Calculated properties

Calculations on RbK2Ni3F9 [P63/mmc] with PBE+U yield a cell length a of 5.844 Å and a unit-cell edge length c of 14.40 Å.
Calculations on CaCo2Zn9 [P6/mmm] ((0001)-plane biaxial strain: -3.6%) with PBEsol yield a cell length a of 8.034 Å, a unit-cell edge length c of 3.144 Å, a ρ of 7.053 g cm⁻³, a mean nearest-neighbour (NN) spacing of 2.479 Å, a minimum first-shell distance around Zn of 2.319 Å and a longest Zn–neighbour distance in the first coordination sphere of 3.144 Å.
Calculations on ScAlTa2O8 [Imm2] with PBE yield a cell length a of 6.655 Å, a unit-cell parameter b of 6.683 Å, a unit-cell edge length c of 6.144 Å, a ρ of 6.829 g cm⁻³ and a mean nearest-neighbour (NN) spacing of 1.967 Å.
Calculations on YInF6 [P4/mmm] ((110)-plane biaxial strain: -0.75%) with r2SCAN yield a cell length a of 4.255 Å, a unit-cell edge length c of 8.406 Å, a ρ of 3.467 g cm⁻³, a mean nearest-neighbour (NN) spacing of 2.094 Å, a minimum first-shell distance around In of 2.037 Å and a longest In–neighbour distance in the first coordination sphere of 2.127 Å.
Calculations on Fe4RhCo3 [P4/mmm] with PBEsol yield a cell length a of 4.014 Å, a unit-cell edge length c of 5.728 Å, a ρ of 9.051 g cm⁻³, a mean nearest-neighbour (NN) spacing of 2.449 Å, a minimum first-shell distance around Fe of 2.431 Å and a longest Fe–neighbour distance in the first coordination sphere of 2.983 Å.
With PBEsol, we obtain for BaCl2 [Pnma] ((100)-plane biaxial strain: -1.5%) a cell length a of 7.878 Å, a unit-cell parameter b of 4.605 Å, a unit-cell edge length c of 9.191 Å, a ρ of 4.148 g cm⁻³, a mean nearest-neighbour (NN) spacing of 3.051 Å and a minimum first-shell distance around Cl of 2.993 Å. In the lab, BaCl2 (Pnma) shows a = 7.878, b = 4.731, c = 9.415 Å (diffraction, on the paper's own axes). In the lab, unstrained BaCl2 (orthorhombic C23, Pnma) shows a density of 3.888 g/cm³.
With PBE, we obtain for CsRbLi4Cl6 [C2/m] ((001)-plane biaxial strain: -0.5%) a cell length a of 6.867 Å, a unit-cell parameter b of 12.52 Å, a unit-cell edge length c of 6.905 Å, a ρ of 2.609 g cm⁻³, a mean nearest-neighbour (NN) spacing of 2.577 Å and a minimum first-shell distance around Rb of 3.434 Å.
With PBE+D3(BJ), we obtain for ScGaS3 [P3m1] a cell length a of 3.688 Å, a unit-cell edge length c of 8.885 Å, a ρ of 3.345 g cm⁻³, a mean nearest-neighbour (NN) spacing of 2.350 Å and a longest S–neighbour distance in the first coordination sphere of 2.483 Å.
With rev-vdW-DF2, we obtain for W3VS5Se3 [P3m1] (+3% biaxial strain in the (0001) plane) a cell length a of 3.313 Å, a unit-cell edge length c of 24.78 Å, a ρ of 7.045 g cm⁻³, a mean nearest-neighbour (NN) spacing of 2.466 Å, a minimum first-shell distance around V of 2.365 Å and a longest V–neighbour distance in the first coordination sphere of 2.520 Å.
With LDA, we obtain for Ta3Mo [P4/mmm] (-2.25% biaxial strain in the (001) plane) a cell length a of 4.449 Å, a unit-cell edge length c of 3.298 Å, a ρ of 16.25 g cm⁻³, a mean nearest-neighbour (NN) spacing of 2.769 Å, a minimum first-shell distance around Mo of 2.769 Å and a longest Mo–neighbour distance in the first coordination sphere of 2.769 Å.
With PBEsol, we obtain for HfWCoSi2 [I-4m2] a cell length a of 3.726 Å, a unit-cell edge length c of 10.63 Å, a ρ of 10.74 g cm⁻³, a mean nearest-neighbour (NN) spacing of 2.446 Å, a minimum first-shell distance around W of 2.404 Å and a longest W–neighbour distance in the first coordination sphere of 2.635 Å.
With r2SCAN, we obtain for Cd2Bi2S4IBr [Cm] a cell length a of 13.26 Å, a unit-cell parameter b of 4.071 Å, a unit-cell edge length c of 9.815 Å, a ρ of 6.136 g cm⁻³, a mean nearest-neighbour (NN) spacing of 2.664 Å and a lattice angle β of the conventional cell of 92.43 degrees.
Calculations on HfMoO5 [Pmn21] (under uniaxial strain of -1.2% in the [010] direction) with PBE yield a cell length a of 3.858 Å, a unit-cell parameter b of 3.922 Å, a unit-cell edge length c of 13.31 Å, a ρ of 5.843 g cm⁻³, a mean nearest-neighbour (NN) spacing of 1.888 Å and a minimum first-shell distance around Mo of 1.732 Å.
Calculations on Cd2AsI [P3m1] with PBE+D3(BJ) yield a cell length a of 4.502 Å, a unit-cell edge length c of 7.560 Å, a ρ of 5.338 g cm⁻³ and a mean nearest-neighbour (NN) spacing of 2.683 Å.
With PBE, we obtain for PbSi2Ge3 [C222] (+1.5% biaxial strain in the (010) plane) a cell length a of 5.926 Å, a unit-cell parameter b of 17.32 Å, a unit-cell edge length c of 5.979 Å, a ρ of 5.209 g cm⁻³, a mean nearest-neighbour (NN) spacing of 2.510 Å and a minimum first-shell distance around Pb of 2.708 Å.
With PBE+U, we obtain for Na2Mn3GaO8 [C2/c] a cell length a of 10.47 Å, a unit-cell parameter b of 6.249 Å, a unit-cell edge length c of 10.44 Å and a lattice angle β of the conventional cell of 108.7 degrees.
Calculations on Hg3SeTe2 [P-3m1] with PBEsol yield a cell length a of 4.172 Å, a unit-cell edge length c of 10.24 Å, a ρ of 10.07 g cm⁻³ and a mean nearest-neighbour (NN) spacing of 2.928 Å.
With PBE, we obtain for ordered Mg0.375Zn0.625O [Imm2] ((010)-plane biaxial strain: +1.5%) a cell length a of 6.687 Å, a unit-cell parameter b of 7.793 Å, a unit-cell edge length c of 8.020 Å, a ρ of 4.194 g cm⁻³, a mean nearest-neighbour (NN) spacing of 1.982 Å and a minimum first-shell distance around O of 1.979 Å.
With PBE, we obtain for LuYAl2O6 [R32] (+1% biaxial strain in the (0001) plane) a cell length a of 5.332 Å, a unit-cell edge length c of 12.62 Å, a ρ of 6.633 g cm⁻³, a mean nearest-neighbour (NN) spacing of 1.976 Å, a minimum first-shell distance around Lu of 2.196 Å and a longest Lu–neighbour distance in the first coordination sphere of 2.196 Å.
With PBEsol, we obtain for Mn2Fe2N [Pmma] (under uniaxial strain of +1.5% in the [010] direction) (remark: doubtful) a cell length a of 5.173 Å, a unit-cell parameter b of 3.744 Å, a unit-cell edge length c of 5.200 Å, a ρ of 7.768 g cm⁻³, a mean nearest-neighbour (NN) spacing of 1.992 Å and a minimum first-shell distance around Mn of 1.837 Å.
Calculations on LaNbSe4 [P-4m2] (under 4.5 GPa pressure) with PBEsol yield a cell length a of 4.523 Å, a unit-cell edge length c of 6.932 Å, a ρ of 6.415 g cm⁻³, a mean nearest-neighbour (NN) spacing of 2.716 Å, a minimum first-shell distance around Se of 2.584 Å and a longest Se–neighbour distance in the first coordination sphere of 3.234 Å.
With PBEsol, we obtain for Nb2CN [R-3m] ((0001)-plane biaxial strain: -1.5%) a cell length a of 3.074 Å, a unit-cell edge length c of 62.10 Å, a ρ of 8.305 g cm⁻³, a mean nearest-neighbour (NN) spacing of 2.184 Å, a minimum first-shell distance around C of 2.179 Å and a longest C–neighbour distance in the first coordination sphere of 2.214 Å.
Calculations on W5MoN6 [P-6m2] ((0001)-plane biaxial strain: +1%) with PBE yield a cell length a of 2.899 Å, a unit-cell edge length c of 17.30 Å, a ρ of 14.49 g cm⁻³, a mean nearest-neighbour (NN) spacing of 2.196 Å, a minimum first-shell distance around Mo of 2.247 Å and a longest Mo–neighbour distance in the first coordination sphere of 2.247 Å.
Calculations on La2ScLuO6 [Pm] (+0.5% uniaxial strain along [001]) with PBE yield a cell length a of 6.151 Å, a unit-cell parameter b of 3.865 Å, a unit-cell edge length c of 6.246 Å, a ρ of 6.668 g cm⁻³, a mean nearest-neighbour (NN) spacing of 2.199 Å and a minimum first-shell distance around Sc of 2.009 Å.